Computed values

Q: What does HISS give for tetragonal rutile tin dioxide (+2.4% shear strain between [001] and [110]) (remark: without LO-TO splitting)?
A: The top zone-centre optical mode is 815 cm-1.
When unstrained SnO2 (rutile, P42/mnm) is measured, the highest zone-centre phonon is 779.5 cm⁻¹ (powder, 80 K, Raman spectroscopy).

Q: What does PET-OMAD-S+D3(BJ) (machine-learned potential) give for monoclinic NaKTeBr4Cl2 (C2, #5) (remark: doubtful: it relaxed to a cell whose proportions differ from the given one's by over 8%)?
A: The cell volume per atom is 31.4 Å^3/atom.

Q: What does HSE give for rhombohedral SnCdAsSb (R3m, #160) (on the lattice of ZnSnAsSb) (remark: doubtful)?
A: The theoretical VBM–CBM gap is 0.25 eV.

Q: What does SOGGA give for Zn2ScSn (P4/mmm)?
A: The cell volume per atom is 17.6 Å^3/atom.

Q: What does GGA-PBEsol give for trigonal In6As5N (P31m, #157) (+1% biaxial strain in the (10-10) plane)?
A: The strain energy E_s is 1.702 meV per atom and the average of the two in-plane principal stresses (tension taken as positive) is 1.106 GPa.

Q: What does GGA-PBEsol give for orthorhombic CoMo3 (Cmmm, #65)?
A: The cell volume per atom is 14.0 Å^3/atom.

Q: What does AM05 give for rhombohedral MgPd (R-3m, #166)?
A: The near-Fermi-level density of states (DOS, window half-width ≈ 0.4 eV) is 0.374 states/eV per atom.

Q: What does r²SCAN give for BeGeSb2 (I-42d) (remark: doubtful: the gap is so narrow that the bands may be inverted)?
A: The directional harmonic mean hole mass ⟨1/m_h*⟩⁻¹ is 0.136 m_0.

Q: What does TASK give for cubic Sr2Si (Fm-3m)?
A: The theoretical VBM–CBM gap is 0.98 eV.

Q: What does r²SCAN give for orthorhombic VZr2B4 (Immm, #71) (-2.4% biaxial strain in the (001) plane)?
A: The maximum first-shell bond length around boron is 1.737 angstrom and the strain perpendicular to the (001) plane is 2.425 %.

Q: What does HSE give for Ti3Mo5 (C2)?
A: The theoretical VBM–CBM gap is 0.00 eV.

Q: What does OFR2 give for MnPd2PtO6 (Cmmm)?
A: The near-Fermi-level density of states (DOS, window half-width ≈ 0.2 eV) is 0.366 states/eV per atom, the spin polarisation near the Fermi level is -35.09 % and the largest local magnetic moment (spin contribution) is 3.809 μ_B.

Q: What does HSEsol give for tetragonal Ni4Pt2PdCoGe2Si2 (I4mm, #107)?
A: The theoretical VBM–CBM gap is 0.00 eV.

Task: estimate the PBE0-1/3+SOC result for In3PSb2 (Imm2).
Answer: theoretical VBM–CBM gap 1.29 eV

Q: What does r2SCAN+rVV10 give for trigonal In4SnSe7 (P-3m1, #164)?
A: The frequency of the lowest Γ-point optical mode (negative values denote imaginary frequencies) is -59.87 cm-1.

Q: What does HSE give for tetragonal CuGeP2 (I-42d, #122) (+2% biaxial strain in the (001) plane) (remark: without LO-TO splitting)?
A: The top zone-centre optical mode is 365 cm-1.